1. MgCu2Se2 (P-4m2), +0.5% uniaxial strain along [100]: GGA-PBE mean atomic volume 20 Å3/atom
2. MoTaC2 (P-3m1): GGA-PBE formation energy from the elements -0.1 eV atom⁻¹
3. TaW (Cmmm), ε_[100] = +3%, uniaxial: r²SCAN calculated E_gap 0.0 eV
4. Ni2Cu2N (P4/mmm): DFT-LDA (remark: doubtful: it includes the strain energy of another functional's geometry) formation energy from the elements 0.1 eV atom⁻¹
5. CaLa4HgSe8 (I-4): PBE+D3(BJ) mean atomic volume 26 Å3/atom
6. VSSe, freestanding sheet, same cell size and shape as MoSSe: GGA-PBEsol average nearest-neighbor distance 2.376 Å, thickness between the outermost atoms 3.061 Å, mean bond length between the V site and its 6 nearest neighbours 2.402 Å
7. Mo3ReS8 (Imm2): PBE+D3(BJ) distance from rhenium to the furthest atom in its first coordination sphere 2.404 Å
8. EuCu5Sn (P63/mmc): PBE+U largest atomic spin magnetic moment 6.720 μB
9. ScCuS2 (P3m1), ε_[0001] = -1.6%, uniaxial: PBEsol0 calculated smallest valence-to-conduction band gap at the same k-point 3.327 eV; vs experiment: unstrained ScCuS2 (P3m1): smallest direct gap 2.3 eV (optical absorption)
10. Sr2OCl2 (Cmmm): r²SCAN electron effective mass 0.62 m_0
11. GeSe (germanium(II) selenide), freestanding sheet, same cell size and shape as GeS: HSEsol IP 3.7 eV
12. Ni3AgIn6 (P3m1), -1.2% (11-20) biaxial strain: GGA-PBEsol lattice parameter along the a axis 4.408 Å, unit-cell parameter c 10.63 Å, density ρ 8.931 g/cc, average nearest-neighbor distance 2.597 Å, shortest Ag–neighbor distance in the first coordination shell 2.760 Å, distance from silver to the furthest atom in its first coordination sphere 3.017 Å
13. LuAl2GaO6 (R3): r²SCAN hole effective mass (harmonic mean over directions) 3.184 m_0
14. rutile germanium(IV) oxide: r2SCAN+D3(BJ)-ATM calculated smallest valence-to-conduction band gap at the same k-point 2.576 eV; vs experiment: band gap 4.6 eV (rutile, single crystal, spectroscopic ellipsometry)
15. K3NaCo2F8 (P-3m1): PBE+U formation energy from the elements -2.7 eV atom⁻¹
16. antifluorite dilithium telluride: PBE0@PBE calculated smallest valence-to-conduction band gap at the same k-point 4.563 eV
17. TiPtS2Se2 (P3m1): PBE+D3(BJ) formation energy from the elements -0.8 eV atom⁻¹
18. HfZr2CN2 (P3m1), -2% biaxial strain in the (11-20) plane: LAK DOS near EF (about ±0.2 eV) 0.265 states/eV per atom
19. CsCl-type lithium auride (Pm-3m), shear strain of +4.5% between the [001] and [110] directions: AM05 (remark: doubtful) average electron speed at the Fermi level 8.770 10⁵ m/s
20. C7Si5 (Cm): r²SCAN density ρ 3.185 g/cc, average nearest-neighbor distance 1.730 Å, lattice parameter along the a axis 13.14 Å, lattice parameter b 2.893 Å, unit-cell parameter c 6.305 Å, cell angle beta (conventional cell) 102.4 °
21. rutile vanadium(IV) oxide: GGA-PBE DOS near EF (about ±0.2 eV) 0.463 states/eV per atom, spin polarisation in the vicinity of the Fermi level 98.11 %, largest atomic spin magnetic moment 1.213 μB
22. LiCoF4 (P21/c), -3% uniaxial strain along [100]: AM05 (remark: not the ground state) mean atomic volume 11 Å3/atom; vs experiment: unstrained LiCoF4 (P21/c): volume 10.61 Å³/atom (diffraction)
23. IrPdNi2Si2Ge2 (Pm), +1.5% biaxial strain in the (001) plane, other dimensions held: GGA-PBEsol calculated E_gap 0.0 eV
24. Fe2Co4InSi (R-3m): SevenNet-0 (machine-learned potential) formation energy from the elements -0.2 eV atom⁻¹
25. Hf2SnGeO8 (Cmmm), +1% (001) biaxial strain: GGA-PBEsol (remark: without LO-TO splitting) highest-frequency Γ mode without LO–TO splitting 763 cm⁻¹
26. antiperovskite La3AlN: r²SCAN DOS near EF (about ±0.2 eV) 0.458 states/eV per atom
27. K4NaCl5 (I4/m), at 4 GPa: MACE-MPA-0 (machine-learned potential) mean atomic volume 26 Å3/atom
28. ordered Mo0.5W0.5O3 (P4mm), ε_[110] = -1.2%, uniaxial: PET-OMat-S (machine-learned potential) mean atomic volume 14 Å3/atom
29. ordered K1.5Rb1.5Bi (P-6m2): MACE-MPA-0 (machine-learned potential) c44 3.65 GPa, Hill-averaged Poisson ratio 0.345, polycrystalline longitudinal elastic wave velocity vl 2.114 km/s, transverse acoustic velocity vT in polycrystalline form 1.028 km/s, Debye temperature derived from elastic moduli 93.46 K
30. SrPbHfTiO6 (Pmm2), -3.6% uniaxial strain along [100]: GGA-PBEsol electron effective mass 0.83 m_0
31. PtPdTe2S2 (Pm): r2SCAN+D3(BJ) shortest S–neighbor distance in the first coordination shell 2.429 Å, distance from sulfur to the furthest atom in its first coordination sphere 2.600 Å
32. MoAu7 (Im-3m): r²SCAN DOS near EF (about ±0.2 eV) 0.345 states/eV per atom, spin polarisation in the vicinity of the Fermi level 44.01 %, largest atomic spin magnetic moment 2.825 μB